| formula | symmetry | case | lab value | method | remark | result |
|---|---|---|---|---|---|---|
| Cu3Ni | Pmmm, orthorhombic | - | - | GGA-PBEsol | - | e-ph coupling constant 0.091; electronic mean free path ℓ at room temperature 31.39 nm |
| AuCu3-type In3Sc | Pm-3m, cubic | - | - | r²SCAN | doubtful | e-ph coupling constant 0.545 |
| LuH2 | Fm-3m | on the lattice of ScH2 | - | r²SCAN | - | e-ph coupling constant 0.289; electronic mean free path ℓ at room temperature 12.19 nm |
| B2 ZnAu | Pm-3m, cubic | external pressure of 10 GPa | - | GGA-PBEsol | - | e-ph coupling constant 0.453; electronic mean free path ℓ at room temperature 14.47 nm |
| ZrC | Fm-3m, cubic | in the unit cell of TiC | - | r²SCAN | - | e-ph coupling constant 0.123; electronic mean free path ℓ at room temperature 55.52 nm |
| A15 GaMo3 | Pm-3n, cubic | - | - | GGA-PBEsol | - | e-ph coupling constant 0.437; electronic mean free path ℓ at room temperature 5.848 nm |
| AlCuAgTi | P4mm, tetragonal | - | - | r²SCAN | doubtful | e-ph coupling constant 0.346 |
| Li | Im-3m | - | Li (phase not stated): electron–phonon coupling constant = 0.25 (point-contact (transport-like) lambda, free-electron model, point-contact spectroscopy) | GGA-PBEsol | - | e-ph coupling constant 0.460; electronic mean free path ℓ at room temperature 11.48 nm |
| NaCl-type ScS | - | - | electron–phonon coupling constant = 0.61 (rocksalt, ceramic, by McMillan's formula, specific heat with McMillan formula) | GGA-PBEsol | doubtful | e-ph coupling constant 0.785 |
| hcp Y | - | under biaxial strain of +1.5% in the (11-20) plane | unstrained Y (α, P63/mmc): electron–phonon coupling constant = 0.3 | r²SCAN | - | e-ph coupling constant 0.722; electronic mean free path ℓ at room temperature 1.865 nm |
| NiZr2 | I4/mcm, tetragonal | -1.2% uniaxial strain parallel to [100] | - | GGA-PBEsol | - | e-ph coupling constant 0.670; electronic mean free path ℓ at room temperature 2.274 nm |
| Be | P63/mmc, hexagonal | under biaxial strain of -0.75% in the (10-10) plane | unstrained Be (P63/mmc): electron–phonon coupling constant = 0.23 (by McMillan's formula) | GGA-PBEsol | - | e-ph coupling constant 0.169; electronic mean free path ℓ at room temperature 62.95 nm |
| B2 RuTi | Pm-3m, cubic | external pressure of 1.5 GPa | - | GGA-PBEsol | - | e-ph coupling constant 0.139; electronic mean free path ℓ at room temperature 34.43 nm |
| alpha-Zr | P63/mmc | - | electron–phonon coupling constant = 0.41 (hcp) | GGA-PBEsol | doubtful | e-ph coupling constant 0.744 |
| δ-HfN | - | under biaxial strain of -1.2% in the (110) plane | - | GGA-PBEsol | - | e-ph coupling constant 0.699; electronic mean free path ℓ at room temperature 6.368 nm |
| AlB2-type ZrB2 | P6/mmm, hexagonal | +1.6% uniaxial strain parallel to [11-20] | - | r²SCAN | - | e-ph coupling constant 0.130; electronic mean free path ℓ at room temperature 45.38 nm |
| B2 AlRh | Pm-3m, cubic | external pressure of 3 GPa | - | r²SCAN | - | e-ph coupling constant 0.112; electronic mean free path ℓ at room temperature 62.50 nm |
| K | Im-3m | at 2 GPa | K (Im-3m) at ambient pressure: electron–phonon coupling constant = 0.13 (recommended thermodynamic lambda) | GGA-PBEsol | doubtful | e-ph coupling constant 0.041; electronic mean free path ℓ at room temperature 146.2 nm |
| omega-Ti | - | -0.5% uniaxial strain parallel to [1-100] | unstrained Ti (P63/mmc): electron–phonon coupling constant = 0.38 (empirical, from tunnelling, Tc and specific heat) | GGA-PBEsol | - | e-ph coupling constant 0.475; electronic mean free path ℓ at room temperature 3.211 nm |
| rock-salt TaC | Fm-3m | at 15 GPa | TaC (rock salt, Fm-3m) at ambient pressure: electron–phonon coupling constant = 0.65 (powder, by McMillan's formula, specific heat and Tc with McMillan formula) | GGA-PBEsol | - | e-ph coupling constant 0.675; electronic mean free path ℓ at room temperature 5.738 nm |
| B20 AlPd | - | - | - | GGA-PBEsol | - | e-ph coupling constant 0.201; electronic mean free path ℓ at room temperature 15.10 nm |
| B2 MgLa | Pm-3m | +2% uniaxial strain along [001] | - | GGA-PBEsol | doubtful | e-ph coupling constant 0.517 |
| ScAs | Fm-3m | on the lattice of ScP | - | r²SCAN | - | e-ph coupling constant 0.099; electronic mean free path ℓ at room temperature 36.31 nm |
| LiLu | Pm-3m, cubic | in the unit cell of LuAu | - | GGA-PBEsol | - | e-ph coupling constant 0.387; electronic mean free path ℓ at room temperature 3.902 nm |